Computed values

Crystal; Space group; System; Functional; Remark; Result; expt.
Cr2CN; P-6m2; -; LDA; -; near-Fermi-level density of states (DOS, window half-width ≈ 0.2 eV) 0.486 states/eV per atom; -
21R-silicon carbide; -; -; SevenNet-l3i5 (machine-learned potential); -; incompressibility 205 GPa; SiC (cubic, F-43m): bulk modulus = 210 GPa (293 K, polycrystal average from single-crystal data)
HfSi4C5; R3m; -; PET-OMat-S (machine-learned potential); without LO-TO splitting; ω_max(Γ) 933 cm⁻¹; -
LaLuAl2O6; P4/mmm; -; PBEsol; doubtful: it includes the strain energy of another functional's geometry; E_form -3.36 eV/atom; -
ordered Sn0.5Si0.5O2; Cmmm; +2.4% (010) biaxial strain, out-of-plane dimension fixed; GW (G0W0 from PBE); -; calculated minimum direct band gap 3.342 eV; -
intermetallic TiTaRu2; Fm-3m; at a pressure of 6 GPa; revPBE; -; calculated VBM–CBM gap 0.00 eV; -
YLuAl2O6; P-3m1; at 20 GPa; PET-OMat-S+D3(BJ) (machine-learned potential); -; atomic volume 10.5 Å3/atom; -
In3PAsSb; Imm2; -; PBE; -; "crystallographic density Dx 5.160 g/cc; average distance from each atom to its closest neighbor 2.682 angstrom; unit-cell parameter a 4.431 angstrom; unit-cell parameter b 4.431 angstrom; lattice constant c 18.75 angstrom; avg. NN distance at the In site (4 neighbors) 2.714 angstrom"; -
NaLiB2O4; I-4; -; PET-MAD-S 1.6 (machine-learned potential); -; atomic volume 7.9 Å3/atom; -
Sc4InGaN6 (scandium indium gallium nitride); C2/m; -; PET-MAD-S 1.6 (machine-learned potential); without LO-TO splitting; ω_max(Γ) 635 cm⁻¹; -
t-zirconia; -; at a pressure of 5 GPa; rigid-ion Morse (force field); doubtful: this method may have relaxed the cell to another structure than the given one; atomic volume 10.8 Å3/atom; ZrO2 (P42/nmc) at ambient pressure: volume = 11.16 Å³/atom (diffraction)
In3Sn; Cmmm; -; r²SCAN; -; atomic volume 26.6 Å3/atom; -
cesium silver indium chloride double perovskite; Fm-3m; uniaxial [111] strain of +2%; HSE06@PBE; -; calculated minimum direct band gap 2.266 eV; -
sodium bismuth fluoride; R-3m; -; LDA; doubtful; hole effective mass (harmonic mean over directions) 3.716 m0; -
Ir5CoSi2Ge; Pm; -; r²SCAN; -; net magnetic moment μ 0.25 μ_B/atom; -
CuZnSn2O6 (copper zinc tin oxide); R3; at a pressure of 16 GPa; r²SCAN; -; net magnetic moment μ 0.10 μ_B/atom; -